First-principles data

1. Rb4AuI2Cl (P2/m), on the lattice of Cs4AuI2Cl: HISS calculated Eg 3.9 eV
2. beta-cristobalite-type germanium oxide (I-42d), (001) plane strained biaxially by +2%: DFT-HSE06 calculated Eg 5.7 eV; vs observed: unstrained GeO2 (rutile, P42/mnm): optical gap 5.35 eV (direct-allowed transition)
3. PbGe3 (R3m): DFT-HSE06 calculated Eg 0.0 eV
4. Se4SnTi (C2/m), (100) plane strained biaxially by -1.2%: HSE06+D3(BJ) calculated Eg 0.0 eV
5. Pd3CuZn2 (P4/mmm): DFT-HSE06 calculated Eg 0.0 eV
6. Al3Ti2Zn (P63/mmc), constrained to the Sc2ZnAl3 lattice: r2SCAN+D3(BJ)-ATM+SOC calculated Eg 0.0 eV
7. AlAsO4 (aluminum orthoarsenate) (F-43m): GW (G0W0 from HSE06) calculated Eg 8.7 eV
8. Mo7Rh (P4/mmm): HISS calculated Eg 0.0 eV
9. NbO (Pm-3m): r2SCAN+rVV10 calculated Eg 0.0 eV; vs observed: band gap 0 eV (NaCl type, a metal, no gap)
10. C4Si3Ti (P3m1), pressurized to 5 GPa: DD-RSH-CAM calculated Eg 1.7 eV
11. C3MoTaW (P-6): DFT-HSE06 calculated Eg 0.0 eV
12. B2PSb (P-4m2), +1.12% shear strain between [110] and [001]: DFT-HSE06 calculated Eg 1.2 eV
13. AlIn2O2Se2 (C2/m): DFT-HSE06 calculated Eg 0.0 eV
14. ordered Ga0.625Al0.375Te0.125Se0.875 (P3m1): HISS+SOC calculated Eg 1.0 eV
15. AlCuSeTe (Cc): DFT-PBEsol calculated Eg 1.0 eV
16. PbO2 (plumbic oxide) (Pnnm), pressurized to 4.5 GPa: r2SCAN0 (remark: doubtful) calculated Eg 1.3 eV; vs observed: PbO2 (β, P42/mnm) at ambient pressure: optical gap 1.7 eV
17. TiHfCN (P4mm): DFT-HSE06 calculated Eg 0.0 eV
18. Cd2Zn3Se3TeS (Cm): GLLB-SC calculated Eg 1.1 eV
19. PtTe (R-3m), +2.4% [1-100] uniaxial strain, lateral dimensions fixed: rev-vdW-DF2 calculated Eg 0.0 eV; vs observed: unstrained PtTe (R-3m): band gap 0 eV (a metal, no gap)
20. ordered Hf0.25Zr0.25Ti0.5S2 (P3m1), -3% [11-20] uniaxial strain, lateral dimensions fixed: rev-vdW-DF2 (remark: doubtful: the gap is so narrow that the bands may be crossed or inverted) calculated Eg 0.1 eV
21. HfS6TiZr (Cm): HSE06+D3(BJ) calculated Eg 1.3 eV
22. TaAu (P4/mmm): DFT (LDA) calculated Eg 0.0 eV
23. AlInS3 (R3c), -4.5% [0001] uniaxial strain: TASK calculated Eg 3.1 eV
24. Mg2NbPd3 (P4/mmm), biaxially strained by +2% in the (100) plane, cell otherwise fixed: DFT-HSE06 calculated Eg 0.0 eV